Simulation summary

Compound & Space group & Case & Method & Remark & Result & observed \\
\hline
tetragonal Fe$_{9}$Ni$_{16}$Ag$_{2}$Hg & No. 123 & - & r²SCAN & - & V/N 13.4 A^3/atom & - \\
monoclinic Ag$_{2}$CdSiS$_{4}$ & No. 14 & - & HSE & - & calculated energy band gap 2.35 eV & Ag2CdSiS4 (Pmn21): band gap = 2.56 eV (powder, diffuse reflectance) \\
cubic LaTh$_{3}$CN$_{3}$ & No. 221 & - & HSEsol & - & V/N 17.6 A^3/atom & - \\
monoclinic Si$_{2}$OCl$_{6}$ & No. 14 & - & r²SCAN+rVV10 & - & V/N 26.5 A^3/atom & - \\
rhombohedral RhBO$_{3}$ & No. 167 & - & r²SCAN & - & V/N 9.0 A^3/atom & - \\
orthorhombic Nb$_{2}$O$_{5}$ & No. 59 & - & r²SCAN, with faces that a learned potential relaxed and DFT didn't & - & nanoparticle formation energy ΔE$_{f}$ at a size of 5 nm, using slab models relaxed only with a machine-learned interatomic potential -2.774 eV atom⁻¹ & - \\
orthorhombic Al$_{4}$O$_{3}$ & No. 26 & - & r²SCAN+rVV10 & - & V/N 11.8 A^3/atom & - \\
(0 0 1)-oriented monoclinic Co$_{5}$NiPt$_{2}$ surface & No. 10 & - & r²SCAN & - & WF 4.90 eV & - \\
(1 1 2)-oriented tetragonal Ba$_{4}$GeTe$_{2}$ surface & No. 122 & - & r²SCAN+rVV10 & may be polar & surface energy γ 0.63 J m-2 & - \\
tetragonal CsCaAs & No. 129 & - & r²SCAN & - & E$_{form}$ -1.06 eV atom⁻¹ & - \\
(11$\bar{2}$2)-oriented hexagonal BaSi$_{4}$O$_{9}$ surface & No. 188 & - & r²SCAN & - & surface energy γ 1.18 J m-2 & - \\
orthorhombic RbCu$_{10}$MnSb$_{4}$S$_{12}$Cl & No. 42 & - & HSE & - & E$_{form}$ -0.40 eV atom⁻¹ & - \\
orthorhombic SrGa$_{2}$S$_{4}$ & No. 70 & - & HSEsol & - & magnetization M 0.00 μB/atom & - \\
trigonal ZnTaAsO$_{6}$ & No. 149 & - & r²SCAN & - & density 7.10 g/cm^3; E$_{compound}$ − E$_{competing}$ phases 133 meV per atom; atomisation energy per atom 5.25 eV atom⁻¹ & - \\
In2Cr3O12 & P213 & - & HSE & - & calculated energy band gap 3.99 eV & - \\
(0 1 0)-oriented orthorhombic ScMg$_{4}$NbRh$_{4}$ surface & No. 65 & - & learned potential, on a structure that it relaxed and DFT didn't & - & CO adsorption energy from a machine learning potential (structure relaxed with that potential, not DFT) -0.36 eV & - \\
rhombohedral MgVO$_{2}$ & No. 166 & - & r²SCAN & - & E$_{form}$ -2.60 eV atom⁻¹ & - \\
L21 Fe$_{2}$TaGa & - & - & r²SCAN+rVV10 & - & B$_{0}$ 250 GPa & - \\
SrNi2Ge2 & I4/mmm & (103) surface, no spin & GGA-PBEsol & - & WF 3.64 eV & - \\
triclinic Gd$_{16}$Si$_{8}$O$_{39}$ & No. 1 & - & HSE & - & calculated energy band gap 4.24 eV & - \\
tetragonal Sm$_{2}$Ni$_{2}$Si$_{2}$Br & No. 115 & - & r²SCAN & 4f levels left out & calculated energy band gap 0.00 eV & - \\
monoclinic Na$_{2}$Zr$_{9}$C$_{6}$O$_{6}$ & No. 12 & - & r²SCAN & - & magnetization M 0.00 μB/atom & - \\
CoN & F-43m & (111) surface, slab: large & r²SCAN & - & H adsorption energy (r2SCAN) -1.00 eV; S adsorption energy (r2SCAN) -0.94 eV; r²SCAN adsorption energy difference ΔE_H* − ΔE_S* -0.06 eV & - \\
Cd2RuCl6 & C2/m & interstitial H & the study of a defect (r²SCAN+rVV10, against HSE06's band edges) & - & E$_{form}$ (mid-gap Fermi level, growth conditions favoring the defect) 1.58 eV & - \\
monoclinic Cs$_{6}$RhPd$_{23}$Te$_{12}$ & No. 8 & - & r²SCAN & - & B$_{0}$ 39 GPa & - \\
Y2Ni2S & R-3m & (0001) surface & GGA-PBEsol & - & surface energy γ 1.19 J m-2 & - \\
(0001)-oriented hexagonal Sr$_{3}$Ca$_{2}$As$_{3}$ surface & No. 193 & - & r²SCAN & - & surface energy γ 0.59 J m-2 & - \\
rhombohedral Sr$_{2}$Y$_{2}$Cu$_{5}$Al & No. 160 & - & r²SCAN & - & B$_{0}$ 43 GPa & - \\
cubic ordered Mg$_{0.25}$Zn$_{0.75}$O & No. 215 & - & r²SCAN & - & E$_{form}$ -1.94 eV atom⁻¹ & - \\
orthorhombic Li$_{2}$CdSiTe$_{4}$ & No. 31 & - & HSE06+D3 & - & E$_{form}$ -0.59 eV atom⁻¹ & - \\
tetragonal CoGeTeO$_{6}$ & No. 102 & neutral oxygen vacancy defect (Vac$_{\mathrm{O}}$) & r²SCAN & - & net magnetic moment of the vacancy supercell relative to the pristine supercell 0.01 Bohr magnetons & - \\
rhombohedral YbBO$_{3}$ & No. 167 & - & HSE & - & calculated energy band gap 4.53 eV & - \\